DFT results

formula	space group	system	method	remark	result	experiment
Si3Ge7	Cm	-	GFN1-xTB (tight binding)	-	atomic volume 23.6 Å³ per atom	-
monoclinic Pb3AgAu	C2, no. 5	-1.5% uniaxial strain parallel to [001]	r2SCAN	-	longest Pb bond length in the first coordination shell 3.763 Å; mean strain normal to the load axis 0.894 %	-
w-BN	P63mc	+3% uniaxial strain along [0001]	r2SCAN	-	lowest zone-center optical phonon frequency (negative if imaginary) 479.7 cm^-1; mean high-frequency relative permittivity 4.519	unstrained BN (zincblende, F-43m): electronic permittivity = 4.46 (300 K)
tetragonal SnHf3O8	P-4m2, no. 115	at 6 gigapascals	PW91	-	calculated band gap 2.76 eV	-
indium monotelluride	-	atomically thin sheet, under an in-plane biaxial strain of -1%	HSE03	-	EA 3.75 eV	-
rhombohedral B2NP	R3m, no. 160	-	optB88-vdW	-	conduction-band effective mass 0.42 m₀	-
cubic PtZrSi	F-43m, no. 216	biaxially strained by -0.5% in the (001) plane	PET-MAD-S 1.6+D3(BJ) (machine-learned potential)	-	lowest zone-center optical phonon frequency (negative if imaginary) 223.1 cm^-1	-
Pb2SnSeTe2	Cm	-	r2SCAN	-	distance from selenium to the closest atom in its first coordination shell 2.944 Å; longest Se bond length in the first coordination shell 3.417 Å	-
Sr3ZrTi2O9	P4/mmm	-	SevenNet-0 (machine-learned potential)	-	ΔHf -3.17 eV per atom	-
orthorhombic W2Ta	Fmmm, no. 69	+2% uniaxial strain parallel to [100]	SevenNet-l3i5 (machine-learned potential)	-	atomic volume 16.8 Å³ per atom	-
trigonal WMo3S5Se3	P3m1, no. 156	+1.6% biaxial strain parallel to (0001), zero out-of-plane strain	PBE+D3(BJ)	-	calculated band gap 0.59 eV	-
AuCuSn2	P-3m1	+3.6% uniaxial strain along [0001]	PBEsol	-	density of states within about 0.2 eV of the Fermi energy 0.336 states/eV per atom; average Fermi velocity 11.23 10⁵ m/s; strain energy 9.633 meV per atom	-
tetragonal NiCo7Fe8	P4/mmm, no. 123	-	MEAM (force field)	-	polycrystalline shear modulus in the Voigt-Reuss-Hill approximation 76.41 GPa; VRH Young's modulus 204.4 GPa; elastic stiffness constant C11 244.7 GPa; elastic stiffness constant C12 192.6 GPa; elastic stiffness constant C13 193.4 GPa; elastic stiffness constant C33 241.0 GPa	-
triclinic NaHZnP2O7	P-1, no. 2	-3% uniaxial strain parallel to [100]	PBE	-	conduction-band effective mass 0.48 m₀	-
HfCrN2	P3m1	-	PBEsol	-	atomic volume 12.3 Å³ per atom	-
trigonal MoWS3Se	P3m1, no. 156	biaxially strained by -1% in the (0001) plane	HSE06@PBE	-	calculated Eg (direct) 1.802 eV	-
cubic GaCoFe2	Fm-3m, no. 225	-	PBEsol	-	atomic volume 11.3 Å³ per atom	volume = 11.99 Å³/atom (diffraction)
cubic lithium barium fluoride	Pm-3m, no. 221	-	LDA	-	lowest zone-center optical phonon frequency (negative if imaginary) 153.6 cm^-1	-
cubic SnRbCsCl6	F-43m, no. 216	-	r2SCAN	-	conduction-band effective mass 0.64 m₀	-
InAl5	P2/m	+1.2% uniaxial strain along [001]	PBE	-	longest In bond length in the first coordination shell 3.091 Å; mean strain normal to the load axis -0.207 %	-
LiNbO3-type MgTiO3	R3c	-	PBE	-	ΔHf -2.96 eV per atom	MgTiO3 (geikielite, rhombohedral, R-3): formation enthalpy = -1573 kJ/mol, or -3.2601 eV/atom (298 K)
Zn2SSe	P-4m2	-	PET-MAD-S 1.6 (machine-learned potential)	-	ΔE relative to the R3m configuration -2.791 meV per atom	-
CuAu-ordered Al0.5Ga0.5As	-	-	PET-MAD-S 1.6 (machine-learned potential)	-	lowest zone-center optical phonon frequency (negative if imaginary) 91.62 cm^-1	-
tetragonal Bi4AuRh	I422, no. 97	-	MACE-MPA-0 (machine-learned potential)	without LO-TO splitting	ω_max(Γ) 99 cm^-1	-
trigonal Al2W3Ta3C4	P-3m1, no. 164	-	PET-OMat-S (machine-learned potential)	-	polycrystalline shear modulus in the Voigt-Reuss-Hill approximation 119.8 GPa; VRH Young's modulus 304.8 GPa; elastic stiffness constant C11 365.5 GPa; elastic stiffness constant C12 124.7 GPa; elastic stiffness constant C13 172.6 GPa; elastic stiffness constant C33 337.9 GPa	-
tetragonal Al3NiRu	I4mm, no. 107	-	SevenNet-l3i5 (machine-learned potential)	-	ΔHf -0.63 eV per atom	-
L12 GaPt3	Pm-3m, no. 221	-	PBEsol	without LO-TO splitting	ω_max(Γ) 198 cm^-1	-
hexagonal Ni3Mo3Ge2Si	P-6, no. 174	-	PET-OMat-S (machine-learned potential)	-	atomic volume 13.4 Å³ per atom	-
trigonal LiNa2F3	P-3m1, no. 164	-	PBEsol+D3(BJ)	-	atomic volume 10.5 Å³ per atom	-
ZrMoS4	P-6m2	-0.75% uniaxial strain along [11-20]	GFN1-xTB (tight binding)	-	strain energy 0.359 meV per atom; axial stress under uniaxial loading (tensile positive) -0.798 GPa	-
zinc-blende Si0.5Ge0.5	-	biaxially strained by +0.8% in the (110) plane	GFN1-xTB (tight binding)	-	atomic volume 23.4 Å³ per atom	-
monoclinic Ge2BiSb3S8	Cm, no. 8	-	LDA	doubtful: it relaxed to a cell whose proportions differ from the given one's by over 8%	density of states within about 0.4 eV of the Fermi energy 0.300 states/eV per atom	-